At the AM05 level, tetragonal Hf₂ZrIn [P4/mmm, No. 123] shows a volume of 22 A^3/atom.
At the r2SCAN level, GaPSSe3 [P1] (+0.5% biaxial strain in the (001) plane) shows an E_strained − E_unstrained of 0.081 meV per atom and an average in-plane normal stress (+ tensile, − compressive) of 0.098 GPa.
At the PBEsol level, tetragonal SrGe₂Bi [P4/mmm, No. 123] shows a ΔHf of -0.3 eV per atom.
According to PBEsol, rhombohedral BaPbTe₂ [R3m, No. 160] has an elastic constant C13 of 27.55 GPa, an elastic constant C33 of 66.17 GPa, an elastic constant C44 of 26.09 GPa, a Poisson's ratio (Hill) of 0.296, a longitudinal wave speed cL in a polycrystal of 2.997 km s⁻¹ and a speed of sound (shear waves, polycrystal) of 1.614 km s⁻¹.
According to LAK, orthorhombic RuWCN [Pmn2₁, No. 31] (remark: doubtful: it includes the strain energy of another functional's geometry) has a ΔHf of 0.1 eV per atom.
At the vdW-DF-cx level, triclinic BaPtS₆ [P1̄, No. 2] (remark: doubtful) shows an average electron effective mass of 0.93 m₀.
At the PBEsol level, monoclinic FrAgCu₂Te₂ [C2/m, No. 12] shows a ΔHf of -0.2 eV per atom.
At the SevenNet-l3i5+D3(BJ) (machine-learned potential) level, tetragonal LiZnSbO₄ [I4̄, No. 82] (remark: without LO-TO splitting) shows a top zone-centre optical mode of 703 cm-1.
According to r2SCAN0, triclinic GaAsSSe₃ [P1, No. 1] (at the lattice parameters of InAsSSe₃) has a calculated band-gap energy of 3.2 eV.
At the PBEsol level, monoclinic Zr₂ScFe₃Pt₆ [C2/m, No. 12] shows a compression modulus of 213 GPa.
According to HSE06, trigonal GeSi₂ [P3m1, No. 156] has a calculated smallest valence-to-conduction band gap at the same k-point of 1.975 eV.
At the rVV10 level, orthorhombic CuTe (under biaxial strain of +3% in the (001) plane) (remark: doubtful) shows an E_strained − E_unstrained of 8.171 meV per atom.
According to r2SCAN, tetragonal MgSc₂Cd [P4/mmm, No. 123] has a volume of 22 A^3/atom.
According to r2SCAN, tetragonal Ta₂Ni₄Al₃Ga₃ [I4/mmm, No. 139] (remark: without LO-TO splitting) has a top zone-centre optical mode of 336 cm-1.
According to rVV10, tetragonal Zr₄Ta₄Ag₃Au [I4mm, No. 107] (remark: doubtful: it includes the strain energy of another functional's geometry) has a ΔHf of -0.1 eV per atom.
According to rMS-RPBEl, trigonal Ga₂NAs [P3m1, No. 156] (under biaxial strain of -1% in the (0001) plane) has a mean density of states in a window of roughly ±0.2 eV centred on EF of 0.138 states/eV per atom, an E_strained − E_unstrained of 1.178 meV per atom and an average in-plane normal stress (+ tensile, − compressive) of -1.278 GPa.
At the MACE-MPA-0 (machine-learned potential) level, Mg6NiPtPd4 [I4/mmm] (remark: doubtful: it relaxed to a cell whose proportions differ from the given one's by over 8%) shows a volume of 16 A^3/atom.
At the HISS level, SrCuIn [C2/m] (on the lattice of SrAgIn) shows a mean density of states in a window of roughly ±0.2 eV centred on EF of 0.341 states/eV per atom.
At the SevenNet-0 (machine-learned potential) level, cubic Au₄InPd₇ [P4̄3m, No. 215] (remark: doubtful: the cell and its end members may not have kept one structure) shows an AuIn₂–AuPd₂ mixing energy (Fm3̄m endmembers as reference) of -49.98 meV per atom.
According to PBEsol, trigonal Sn₃Ge₄C [P3m1, No. 156] (under an applied pressure of 6 GPa) has a volume of 22 A^3/atom.
At the RPA@r2SCAN level, tetragonal Ca₂PtH₄ [I4/mmm, No. 139] shows a ΔHf of -0.6 eV per atom.
According to r2SCAN, monoclinic Pb₆S₃SeTe₂ [C2/m, No. 12] has a lowest zone-center optical phonon frequency (negative if imaginary) of -33.52 cm-1.
When unstrained ZnTe (F-43m) is measured, the volume is 28.22 Å³/atom (diffraction). According to WC, hexagonal ZnTe [P6₄22, No. 181] (+0.75% axial strain in the [0001] direction) has a volume of 25 A^3/atom.
According to optB88-vdW, cubic Au₂In [Fd3̄m, No. 227] has a calculated band-gap energy of 0.0 eV.